DFT results

| Formula | Symmetry | Case | Theory | Remark | Magnetic moment [μB per atom] | measured |
|---|---|---|---|---|---|---|
| Ru₂Co₃ | - | (001) surface slab, ≈13-Å-thick layer, film plane {110} in the underlying cubic frame | PBEsol+SOC | - | 0.76 | - |
| NiSeO₃ (nickel(II) selenite) | Pnma, orthorhombic | (100) face, 8.8 Å thick film | PBEsol | not the ground state | 0.40 | - |
| NbMnRuIr | F-43m | (110) surface, 6.5 Å film | TM | - | 0.97 | - |
| KOsOCl₄ | C2/m, monoclinic | ultrathin sheet, thickness 1 layer | HSE06+D3(BJ) | doubtful | 0.07 | - |
| YMn₂GeSi | - | (100) surface slab, approximately 8 Å thick, with Fe on the outermost Mn sites | HSE03 | - | 1.13 | - |
| TiNb2V | F-43m | (110) surface, 4.5 Å film | BEEF-vdW | - | 0.53 | - |
| CeCuOTe | P4/nmm, tetragonal | - | LDA | - | 0.25 | - |
| Sr₄MoWO₈ | Cmmm, orthorhombic | - | HSE06 | - | 0.14 | - |
| (101)-oriented YMn₂Ga₄ surface | I4/mmm, tetragonal | 4.0 Å thick film | r2SCAN | - | 1.15 | - |
| CoCrS₂Br₂ | P2₁/m, monoclinic | ultrathin sheet, thickness 1 layer | HSE03 | - | 0.50 | - |
| MnNi₂ | - | (001) surface slab, t_film ≈ 11 Å, surface ∥ parent {100}_cubic, outermost Mn → Pd | BEEF-vdW | - | 0.97 | - |
| (100)-oriented NiGaO₃ surface | R3̄, rhombohedral | 8.2 Å thick film | PBEsol | - | 0.20 | - |
| VCr4Al | P4/mmm | - | r2SCAN | doubtful | 0.41 | - |
| Ru₃Co₂Ni₂ | R3̄m, rhombohedral | - | r2SCAN | - | 1.00 | - |
| Ca₃CuN₂S | P4/mmm, tetragonal | - | r2SCAN | - | 0.14 | - |
| Cs2VF4 | I4/mmm | (100) surface, 6.3 Å film | r2SCAN+D3(BJ)-ATM | not the ground state | 0.43 | - |
| (110)-oriented Cs₂InCrI₆ surface | Fm3̄m, cubic | 8.3 Å thick film | HISS | not the ground state | 0.30 | - |
| (100)-oriented CoNi₃ surface | Imm2, orthorhombic | 6.1 Å thick film | PBEsol | - | 0.99 | - |
| VFeSb | P63/mmc | - | r2SCAN+rVV10 | - | 0.79 | - |
| (100)-oriented LaPdMnGe₂ surface | I4̄m2, tetragonal | 4.2 Å thick film | HISS | - | 0.84 | - |
| (110)-oriented TiVO₄ surface | C222₁, orthorhombic | 4.6 Å thick film | PBEsol | - | 0.17 | - |
| Co₄InO₈ | F4̄3m, cubic | - | r2SCAN | - | 0.08 | - |
| KUF₆ | R3̄, rhombohedral | - | HSE06 | - | 0.12 | - |
| Eu₄Zn₇CuGa₈ | I4̄2m, tetragonal | - | PBEsol | not the ground state | 1.38 | - |
| (100)-oriented CaMnOS surface | Cmc2₁, orthorhombic | 9.4 Å thick film | HISS | not the ground state | 1.25 | - |
| (101̄0)-oriented Y₆MnSn₂ surface | P6̄2m, hexagonal | 20.9 Å thick film | PBEsol | - | 0.01 | - |
| CrBr2 | P42/mnm | - | vdW-DF-cx | - | 1.33 | - |
| CaIrO₃ (calcium iridate) | - | (001) surface slab, approximately 10 Å thick, with S on the outermost O sites | r2SCAN | - | 0.20 | - |
| VPt₂SSe₅ | Cm, monoclinic | ultrathin sheet, 2-layer slab | r2SCAN+D3(BJ) | - | 0.11 | - |
| L12 CoPt₃ | - | - | optB88-vdW | - | 0.70 | saturation moment per atom 0.7 μB |
| CoSn2 | I4/mcm | (101) surface, 4.1 Å film | PBEsol | - | 0.17 | - |
| (112̄0)-oriented Fe₂CoNi₃ surface | P3̄m1, trigonal | 7.4 Å thick film | r2SCAN | - | 1.69 | - |